DFT results

At the BLYP level, GaBr3 (space group P21/c) (remark: it relaxed far from the starting structure) shows a formation enthalpy of -0.89 eV atom⁻¹. In experiments on GaBr3 (phase not stated), the formation enthalpy is -386.6 kJ/mol (298 K).
According to PBE, cubic YbB6 (space group Pm-3m, #221) has a volume per atom of 10.0 Å^3/atom.
At the HSE06 level, cubic MgO (space group Fm-3m, #225) shows a lattice constant a of 4.203 angstrom. As measured, MgO (Fm-3m) has a = 4.212 Å (powder, 298 K, fine-grained sample, X-ray camera).
At the an optimally tuned hybrid with spin-orbit coupling level, wurtz-kesterite Li2ZnSnSe4 (with r2SCAN cell and atomic positions) shows a theoretical VBM–CBM gap of 3.09 eV. In experiments on it, the band gap is 2.0 eV (powder, diffuse reflectance).
According to r2SCANh, rock-salt TaC has a formation enthalpy of -0.71 eV atom⁻¹. When it is measured, the formation enthalpy is -143.6 kJ/mol (298 K).
According to LAK, tetragonal LuAg2 (space group I4/mmm, #139) has a formation enthalpy of -0.16 eV atom⁻¹.
At the SCAN level, orthorhombic YCu2 (space group Imma, #74) shows a volume per atom of 17.4 Å^3/atom. Experiment gives it a volume of 18.07 Å³/atom (diffraction).
According to HSEsol, tetragonal Mn2Sb has a volume per atom of 19.5 Å^3/atom. Measurements on Mn2Sb (P4/nmm) find a volume of 18.17 Å³/atom (diffraction).
According to revPBE+D3, CrBr3 (space group R-3) (remark: D3 may have made this false) has a formation enthalpy of -0.85 eV atom⁻¹. Experiment gives it a formation enthalpy of -432.6 kJ/mol (298.15 K).
At the optB88-vdW level, CsCl-type HfRh shows a spin magnetic moment μ_S on the rhodium atom of 0.00 μB.
According to optB86b-vdW, YbP (space group Fm-3m) has a bulk modulus B of 72 GPa. Experimentally, it has a bulk modulus of 104 GPa (295 K, synchrotron powder X-ray diffraction under pressure).
At the HSE06 with spin-orbit coupling level, beta-AgI (space group P6_3mc, #186) (r2SCAN+rVV10 optimized structure) shows a theoretical VBM–CBM gap of 2.25 eV. Experimentally, it has a band gap of 2.8 eV.
At the r2SCAN+D4 level, orthorhombic K2CrO4 (space group Pnma, #62) shows a volume per atom of 16.3 Å^3/atom. As measured, it has a volume of 16.84 Å³/atom (diffraction).
At the r2SCAN+D4 level, gamma-CsPbI3 (space group Pnma, #62) shows a volume per atom of 47.8 Å^3/atom. In the lab, CsPbI3 (Pnma) shows a volume of 44.51 Å³/atom (295 K, diffraction).
According to HSE06, ordered scheelite-type Bi3FeMo2O12 has a lattice constant a of 16.948 angstrom, a cell length b of 11.756 angstrom, a c lattice constant of 5.284 angstrom and a beta of 107.36 °.
According to PBE+D3, CeRu4Sb12 (space group Im-3) has an elastic stiffness coefficient c33 of 217 GPa, an elastic stiffness coefficient c44 of 47.8 GPa and an elastic stiffness coefficient c66 of 47.8 GPa.
At the PET-OMat (a learned potential that was trained on PBE), at its own relaxed structure and not DFT's level, α-BeCl2 (space group Ibam, #72) shows a formation enthalpy of -1.44 eV atom⁻¹. When BeCl2 (Ibam) is measured, the formation enthalpy is -489.9 kJ/mol (α', 298 K).
According to optB88-vdW, CdI2-type MnI2 has a volume per atom of 33.4 Å^3/atom.
According to MS2, tetragonal TlSe has a lattice constant a of 8.043 angstrom and a c lattice constant of 7.006 angstrom. Experimentally, TlSe (I4/mcm) has a = 8.036, c = 7.014 Å (TlSe type (tI16)).
At the PET-OMAD, Reuss's bound at 300 K, on a structure that the potential relaxed and DFT didn't level, B1 HfC shows a bulk modulus B of 229 GPa. When it is measured, the bulk modulus is 242 GPa (room-temperature experiment of Brown et al. 1966).
At the G0W0 from r2SCAN level, ZrGeTe4 (space group Cmc21) (on the r2SCAN+rVV10 structure) shows a theoretical minimum direct band gap of 0.89 eV.
According to PET-OMAD, Reuss's bound at 300 K, on a structure that the potential relaxed and DFT didn't, hexagonal Be3Al2Si6O18 (space group P6/mcc, #192) has a bulk modulus B of 167 GPa. In experiments on it, the bulk modulus is 176.57 GPa (beryl, single crystal, 298 K, adiabatic, sample of density 2.724 g/cm3, Hill average from single-crystal elastic constants, ultrasonic pulse).
At the revPBE level, perovskite RbMnF3 shows an ion-clamped dielectric constant of 2.53. Experimentally, it has an electronic permittivity of 2.09 (single crystal, infrared reflectivity at room temperature).
At the rVV10 level, α-MnMoO4 shows a theoretical minimum direct band gap of 1.18 eV.
At the HSE06+D3 level, trigonal Li2ZrF6 (space group P-31m, #162) (remark: the highest polar mode's) shows a TO(Γ) frequency of 502 cm^-1.
At the optB88-vdW level, cubic Cu2MnIn (space group Fm-3m, #225) shows a volume per atom of 14.8 Å^3/atom. When it is measured, the volume is 15.02 Å³/atom (diffraction).
At the r2SCAN+D4 level, tetragonal Ag3CuS2 (space group I4_1/amd, #141) shows a formation enthalpy of -0.13 eV atom⁻¹.
At the BLYP level, pyrite-type MnTe2 (space group Pa-3, #205) shows a formation enthalpy of -0.10 eV atom⁻¹. In experiments on it, the formation enthalpy is -30 kcal/mol, or -0.434 eV/atom (298 K).
At the LC-ωPBE level, ZrSiO4 (space group I41/amd) (on the r2SCAN structure) shows a theoretical minimum direct band gap of 12.65 eV.
At the PBE level, Ba5Nb4O15 (space group P-3m1) (remark: of the electrons alone, at long wavelengths) shows a refractive index of 2.23 and a Δn of 0.144.
According to PBE, rock-salt ThC (space group Fm-3m, #225) has a formation enthalpy of -0.28 eV atom⁻¹. In the lab, ThC (Fm-3m) shows a formation enthalpy of -126.4 kJ/mol (cubic, 298 K).
According to r2SCAN, inverse spinel CoFe2O4 (space group Imma, #74) has a volume per atom of 10.3 Å^3/atom.